First-principles data

Ta$_{2}$N$_{2}$PCl [Pc, #7]
functional: PBE
lattice constant a: 6.012 Å
cell length b: 5.333 Å
lattice parameter c: 5.563 Å
theoretical density: 8.692 g/cm³
mean distance to the closest neighbouring atom: 2.224 Å
interaxial angle β in the conventional cell: 102.1 deg

Ni3Si [Pm-3m]
functional: PBEsol
lattice constant a: 3.461 Å
theoretical density: 8.175 g/cm³
mean distance to the closest neighbouring atom: 2.448 Å
measured: a = 3.507 Å (Cu3Au type), density = 7.9 g/cm³ (cubic)

TiMo4Cr3N8 [P3m1]
functional: r2SCAN
lattice constant a: 2.807 Å
lattice parameter c: 21.77 Å
theoretical density: 7.821 g/cm³
mean distance to the closest neighbouring atom: 2.093 Å
min. Ti–1NN distance: 2.136 Å
maximum distance from Ti to its first-shell neighbors: 2.140 Å

Pt2Ni2GeSi3 [Pm], +1% uniaxial strain along [100]
functional: PBEsol
lattice constant a: 5.447 Å
cell length b: 3.445 Å
lattice parameter c: 5.822 Å
theoretical density: 10.10 g/cm³
mean distance to the closest neighbouring atom: 2.346 Å
min. Pt–1NN distance: 2.378 Å

Cd₄SSeTe₂ [P4/mmm]
functional: PBE
lattice constant a: 4.164 Å
lattice parameter c: 11.84 Å
theoretical density: 6.598 g/cm³
mean distance to the closest neighbouring atom: 2.889 Å

KScSn$_{2}$O$_{6}$ [P4/mmm, #123], under 12 GPa
functional: PBEsol
lattice constant a: 3.888 Å
lattice parameter c: 7.879 Å
theoretical density: 5.821 g/cm³
mean distance to the closest neighbouring atom: 2.106 Å
min. O–1NN distance: 1.969 Å
maximum distance from O to its first-shell neighbors: 1.980 Å

L10 NiFe [P4/mmm]
functional: PBEsol
lattice constant a: 2.468 Å
lattice parameter c: 3.535 Å
theoretical density: 8.837 g/cm³
mean distance to the closest neighbouring atom: 2.468 Å
measured: a = 2.533, c = 3.582 Å (tetrataenite, tetraauricupride type, primitive tetragonal cell, Z=1); NiFe (tetrataenite, P4/mmm): density = 8.28 g/cm³

Ni$_{6}$BSi$_{2}$ [P$\bar{6}$2m, #189], +1% (0001) biaxial strain
functional: PBE
lattice constant a: 6.196 Å
lattice parameter c: 2.808 Å
theoretical density: 7.455 g/cm³
mean distance to the closest neighbouring atom: 2.237 Å
min. Ni–1NN distance: 2.067 Å
maximum distance from Ni to its first-shell neighbors: 2.808 Å
measured: unstrained Ni6BSi2 (P-62m): a = 6.105, c = 2.895 Å (diffraction)

AuGa$_{3}$ [Amm2, #38]
functional: PBEsol
lattice constant a: 5.969 Å
cell length b: 2.882 Å
lattice parameter c: 8.267 Å
theoretical density: 9.485 g/cm³
mean distance to the closest neighbouring atom: 2.686 Å
min. Ga–1NN distance: 2.679 Å

Hf$_{5}$CuSn$_{3}$ [P6$_{3}$/mcm, #193], +2% (0001) biaxial strain
functional: PBEsol
lattice constant a: 8.655 Å
lattice parameter c: 5.693 Å
theoretical density: 11.80 g/cm³
mean distance to the closest neighbouring atom: 2.808 Å
min. Sn–1NN distance: 2.961 Å
maximum distance from Sn to its first-shell neighbors: 3.641 Å
measured: unstrained Hf5CuSn3 (P63/mcm): a = 8.51 Å (X-ray powder diffraction)

platinum(II) sulfide [P4$_{2}$/mmc, #131]
functional: r2SCAN
lattice constant a: 3.495 Å
lattice parameter c: 6.111 Å
theoretical density: 10.10 g/cm³
mean distance to the closest neighbouring atom: 2.321 Å
measured: a = 3.47, c = 6.11 Å (cooperite, 298 K, X-ray diffraction), density = 10.254 g/cm³ (cooperite, X-ray)

MgCdZn$_{3}$O$_{5}$ [R3m, #160]
functional: PBE
lattice constant a: 3.320 Å
lattice parameter c: 41.24 Å
theoretical density: 5.224 g/cm³
mean distance to the closest neighbouring atom: 2.007 Å

TiMoN2 [P-3m1]
functional: PBEsol
lattice constant a: 2.833 Å
lattice parameter c: 5.530 Å
theoretical density: 7.421 g/cm³
mean distance to the closest neighbouring atom: 2.128 Å
min. N–1NN distance: 2.114 Å
maximum distance from N to its first-shell neighbors: 2.170 Å

cadmium tin phosphide [P3m1, #156]
functional: PBEsol
lattice constant a: 4.151 Å
lattice parameter c: 6.795 Å
theoretical density: 4.800 g/cm³
mean distance to the closest neighbouring atom: 2.503 Å
min. Cd–1NN distance: 2.484 Å
maximum distance from Cd to its first-shell neighbors: 2.632 Å
measured: CdSnP2 (chalcopyrite, I-42d): density = 4.86 g/cm³ (from lattice constants)

MnHf3O4F6 [Fm-3m]
functional: PBE+U
lattice constant a: 10.77 Å

SnGeBi$_{2}$Te$_{5}$ [Cm, #8], +2.4% uniaxial strain parallel to [100]
functional: PBEsol
lattice constant a: 13.99 Å
cell length b: 6.174 Å
lattice parameter c: 9.752 Å
theoretical density: 7.002 g/cm³
mean distance to the closest neighbouring atom: 2.950 Å
min. Ge–1NN distance: 2.833 Å

matlockite-type BaFBr [P4/nmm, #129], -2.4% uniaxial strain parallel to [110]
functional: PBEsol
lattice constant a: 4.404 Å
lattice parameter c: 7.495 Å
theoretical density: 5.399 g/cm³
mean distance to the closest neighbouring atom: 2.857 Å
min. F–1NN distance: 2.634 Å
maximum distance from F to its first-shell neighbors: 2.634 Å
measured: unstrained BaFBr (P4/nmm): a = 4.508 Å, density = 4.96 g/cm³ (291 K)

SiO2 [P6222], -3% biaxial strain in the (0001) plane
functional: PBEsol
lattice constant a: 4.931 Å
lattice parameter c: 5.756 Å
theoretical density: 2.470 g/cm³
mean distance to the closest neighbouring atom: 1.610 Å
min. Si–1NN distance: 1.610 Å
maximum distance from Si to its first-shell neighbors: 1.610 Å
measured: unstrained SiO2 (high quartz (hexagonal), P6222): a = 5.01, c = 5.47 Å (high-temperature form); unstrained SiO2 (β-quartz, P6222): density = 2.533 g/cm³

Sn$_{2}$GeTe$_{3}$ [P$\bar{3}$m1, #164], +2.4% uniaxial strain parallel to [1$\bar{1}$00]
functional: PBE
lattice constant a: 4.499 Å
lattice parameter c: 10.77 Å
theoretical density: 6.180 g/cm³
mean distance to the closest neighbouring atom: 3.114 Å
min. Te–1NN distance: 3.044 Å
maximum distance from Te to its first-shell neighbors: 3.203 Å

orthorhombic zinc silicon nitride, +1% (010) biaxial strain
functional: PBE
lattice constant a: 5.336 Å
cell length b: 6.269 Å
lattice parameter c: 5.123 Å
theoretical density: 4.708 g/cm³
mean distance to the closest neighbouring atom: 1.833 Å
min. N–1NN distance: 1.753 Å
measured: ZnSiN2 (Pna21): a = 5.246, b = 6.28, c = 5.022 Å (powder XRD, on the paper's own axes)

FePtPdNi [Pmmm, #47], -1.2% (010) biaxial strain
functional: PBE
lattice constant a: 3.623 Å
cell length b: 3.898 Å
lattice parameter c: 3.825 Å
theoretical density: 12.79 g/cm³
mean distance to the closest neighbouring atom: 2.634 Å
min. Pt–1NN distance: 2.634 Å

Y2TaNbO8 [C2], -2% biaxial strain in the (001) plane
functional: PBEsol
lattice constant a: 6.820 Å
cell length b: 10.68 Å
lattice parameter c: 5.050 Å
theoretical density: 6.792 g/cm³
mean distance to the closest neighbouring atom: 1.959 Å
min. Y–1NN distance: 2.258 Å

Al6NP3Sb2 [P3m1], at 3 GPa
functional: r2SCAN
lattice constant a: 3.859 Å
lattice parameter c: 19.22 Å
theoretical density: 3.432 g/cm³
mean distance to the closest neighbouring atom: 2.297 Å
min. Sb–1NN distance: 2.525 Å
maximum distance from Sb to its first-shell neighbors: 2.631 Å

LaIn3 [Pm-3m]
functional: PBE
lattice constant a: 4.800 Å
theoretical density: 7.259 g/cm³
mean distance to the closest neighbouring atom: 3.394 Å
measured: a = 4.739 Å

SrCaHf$_{2}$O$_{6}$ [P4/mmm, #123], under 3 GPa
functional: PBE
lattice constant a: 5.793 Å
lattice parameter c: 4.095 Å
theoretical density: 7.016 g/cm³
mean distance to the closest neighbouring atom: 2.217 Å
min. Hf–1NN distance: 2.048 Å
maximum distance from Hf to its first-shell neighbors: 2.048 Å

perovskite Ti$_{3}$AlC
functional: PBEsol
lattice constant a: 4.141 Å
theoretical density: 4.271 g/cm³
mean distance to the closest neighbouring atom: 2.242 Å
measured: a = 4.156 Å (powder)

La$_{3}$TaO$_{7}$ [Cmmm, #65]
functional: PBE
lattice constant a: 7.737 Å
cell length b: 11.16 Å
lattice parameter c: 3.967 Å
theoretical density: 6.876 g/cm³
mean distance to the closest neighbouring atom: 2.174 Å
min. Ta–1NN distance: 1.984 Å

TiVO$_{4}$ [Cm, #8], +2% uniaxial strain parallel to [010]
functional: PBE
lattice constant a: 12.05 Å
cell length b: 3.828 Å
lattice parameter c: 6.502 Å
theoretical density: 3.757 g/cm³
mean distance to the closest neighbouring atom: 1.840 Å
min. Ti–1NN distance: 1.773 Å

FeCoNi$_{2}$ [Pmm2, #25], -3% (001) biaxial strain
functional: PBEsol
lattice constant a: 3.377 Å
cell length b: 3.386 Å
lattice parameter c: 7.200 Å
theoretical density: 9.364 g/cm³
mean distance to the closest neighbouring atom: 2.391 Å
min. Co–1NN distance: 2.391 Å

MgTiGeO5 [Amm2], +3% biaxial strain in the (100) plane
functional: PBEsol
lattice constant a: 9.688 Å
cell length b: 3.788 Å
lattice parameter c: 10.02 Å
theoretical density: 4.059 g/cm³
mean distance to the closest neighbouring atom: 1.921 Å
min. Mg–1NN distance: 1.991 Å

MoCrC$_{2}$ [P6$_{3}$/mmc, #194], +1% (0001) biaxial strain
functional: PBEsol
lattice constant a: 2.824 Å
lattice parameter c: 10.81 Å
theoretical density: 7.645 g/cm³
mean distance to the closest neighbouring atom: 2.084 Å
min. C–1NN distance: 2.048 Å
maximum distance from C to its first-shell neighbors: 2.192 Å

TiTaAl$_{2}$ [Pmmm, #47], under 3 GPa
functional: PBEsol
lattice constant a: 2.796 Å
cell length b: 4.039 Å
lattice parameter c: 5.567 Å
theoretical density: 7.469 g/cm³
mean distance to the closest neighbouring atom: 2.771 Å
min. Al–1NN distance: 2.758 Å